First-principles data

formula & space group & case & measured & method & remark & result \\
\hline
TiNiAl4 & Amm2 & - & - & DFT-LDA & - & D(E) averaged from about 0.4 eV below to about 0.4 eV above E$_{F}$ 0.498 states/eV per atom \\
Y3Au2 & P4/mbm & - & - & r2SCAN meta-GGA & - & D(E) averaged from about 0.2 eV below to about 0.2 eV above E$_{F}$ 1.175 states/eV per atom \\
Zn2SSe & P63mc & (10-10) surface, 16.8 Å film & - & PBE0@PBE & - & calculated E$_{g}$ (direct) 3.377 eV \\
Li$_{2}$PtH$_{4}$ & I4/mmm & neutral hydrogen vacancy (V$_{H}$), supercell of 28 atoms & - & DFT (PBEsol) & - & calculated widest band gap in the vicinity of the Fermi level 0.938 eV; calculated electronic gap between occupied and empty levels 0.000 eV \\
ordered Cd$_{0.5}$Zn$_{0.5}$Se & Pmc2$_{1}$ & (010) facet, slab thickness = 7.2 Å & - & DFT-LDA & - & electron affinity χ 4.1 eV \\
anti-NiAs-type NbN & - & (10$\bar{1}$0) facet, slab thickness = 10.2 Å & NbN (phase not stated): work function 3.92 eV & r2SCAN meta-GGA & - & electron work function 3.7 eV \\
PdAu$_{2}$Cu$_{5}$ & P4/mmm & - & - & vdW-DF-cx & - & D(E) averaged from about 0.4 eV below to about 0.4 eV above E$_{F}$ 0.267 states/eV per atom \\
K$_{2}$FCl & Pma2 & - & - & PET-MAD-S 1.6 (machine-learned potential) & - & cell volume per atom 27 Å³/atom \\
SnPbGe$_{2}$ & P3m1 & - & - & PET-OMAD-S (machine-learned potential) & - & E$_{form}$ 0.2 eV atom⁻¹ \\
Sb$_{2}$S$_{3}$ & R$\bar{3}$m & neutral sulfur vacancy (V$_{S}$) (6-fold site), supercell of 35 atoms & undoped Sb2S3 (orthorhombic stibnite, Pnma): band gap 1.7 eV (single crystal, optical absorption) & PBEsol+D3 & - & calculated widest band gap in the vicinity of the Fermi level 0.403 eV; calculated electronic gap between occupied and empty levels 0.000 eV \\
Fe$_{3}$CoNi$_{2}$ & P4/mmm & iron-site ruthenium (Ru$_{Fe}$) (next to 4 Fe and 8 Ni), 16.7% Ru doping, +1% biaxial strain in the (001) plane & - & r2SCAN meta-GGA & - & D(E) averaged from about 0.4 eV below to about 0.4 eV above E$_{F}$ 0.792 states/eV per atom; spin polarization near the Fermi level -57.04 %; net spin magnetization integrated over the cell 22.28 Bohr magnetons; largest atomic spin magnetic moment 3.050 Bohr magnetons \\
AlB2-type TiB2 & P6/mmm & neutral B vacancy, 24-atom cell, Ti-rich & - & r2SCAN meta-GGA & - & formation enthalpy 2.0 eV \\
Sn$_{2}$SiGe$_{3}$ & P3m1 & - & - & PET-OMAD-S (machine-learned potential) & - & single-crystal elastic constant C44 25.27 GPa \\
TiGe$_{3}$O$_{8}$ & P3m1 & - & - & DFT (PBEsol) & doubtful & cell volume per atom 22 Å³/atom \\
ScNb3Re2 & Imm2 & - & - & PET-OMAD-S (machine-learned potential) & - & bulk modulus B$_{0}$ 188 GPa \\
cubic SrSi$_{2}$ & - & silicon-site gallium (Ga$_{Si}$), substitution level 1/16 & - & DFT (PBEsol) & - & calculated electronic gap between occupied and empty levels 0.000 eV \\